Simulation summary

| crystal | symmetry | theory | lattice constant a [Å] | b lattice parameter [Å] | lattice parameter c [Å] | observed |
|---|---|---|---|---|---|---|
| Ag2Nb(S2)(P2S6) | Pnma | optB86b-vdW | 12.160 | 26.658 | 6.750 | a = 12.219, b = 26.372, c = 6.752 Å (diffraction, on the paper's own axes) |